DFT results

According to BEEF-vdW, the Zr2CrZn(110) surface (P4/mmm) (4.6 Å thick film) (remark: doubtful) has a vacuum work function of 4.22 eV.
At the r²SCAN+D3(BJ) level, P substituting for S (site 2 of 3) in In6TeS3Se2 (P3m1) (1 in 9) shows an energy of substitution of 1.91 eV.
According to HSE06, Cs2CdTiO4 (I-4) has a volume of 20.6 Å³/atom.
At the HSE06 level, the Vac_La⁰ defect in La2RuPt3P4 (P-4m2) (30-site supercell, all Δμ = 0 relative to the elemental phases) (remark: doubtful: it includes the strain energy of another functional's geometry) shows a formation energy of 4.92 eV.
According to LDA, the Au6Cu3Ga2(100) surface (P-1) (9.1 Å thick film) (remark: doubtful) has a D(E) averaged from about 0.2 eV below to about 0.2 eV above E_F of 0.307 states/eV per atom.
At the r²SCAN+SOC level, Sc2GeTe (R3m) shows a D(E) averaged from about 0.4 eV below to about 0.4 eV above E_F of 0.267 states/eV per atom.
According to PET-OMat-S+D3(BJ) (machine-learned potential), CsRb3Ni2Bi4 (Amm2) has a compression modulus of 17 GPa.
At the PBEsol level, the Vac_La⁰ defect in La2Pd2In (P4/mbm) (30-atom host supercell) shows a D(E) averaged from about 0.4 eV below to about 0.4 eV above E_F of 0.657 states/eV per atom.
According to optB88-vdW, the Vac_Ti⁰ defect in Ti4Pd4Zn (I4/mmm) (27-site supercell, all Δμ = 0 relative to the elemental phases) (remark: doubtful: it includes the strain energy of another functional's geometry) has a formation energy of 1.71 eV.
At the optB86b-vdW level, Cd substituting for Al in Al2B5N7 (Cm) (1 in 6) shows a cell spin magnetic moment of 0.999 Bohr magnetons and a largest local magnetic moment (spin contribution) of 0.161 Bohr magnetons.
According to r²SCAN+D3(BJ), the Vac_As⁰ defect (site 3 of 8) in In5Al3As8 (Cm) (32-site supercell, all Δμ = 0 relative to the elemental phases) (remark: doubtful: it includes the strain energy of another functional's geometry) has a formation energy of 2.61 eV.
At the SevenNet-l3i5 (machine-learned potential) level, KNaTl2O2 (Cm) shows a lowest optical-branch frequency at the BZ center (negative for an imaginary mode) of 42.66 cm^-1.
At the HSEsol level, the Ga_B defect in AlB2-type magnesium diboride (1/48 substitution) shows a D(E) averaged from about 0.4 eV below to about 0.4 eV above E_F of 0.184 states/eV per atom.
At the r2SCAN level, the Hf2RuSi2(100) surface (P4/mbm) (12.5 Å thick film) shows a ⟨d_NN⟩ of 2.545 Å, a film thickness measured between the outermost atomic centers of 11.49 Å and a minimum atomic pair distance r_min of 2.421 Å.
At the r2SCAN level, the Sn_Ga defect in Zr6CuGa2 (P31m) (1/12 substitution) shows a D(E) averaged from about 0.4 eV below to about 0.4 eV above E_F of 1.037 states/eV per atom.
According to MEAM (force field), tetrataenite (FeNi) has a volume of 11.5 Å³/atom. As measured, it has a volume of 11.49 Å³/atom (diffraction).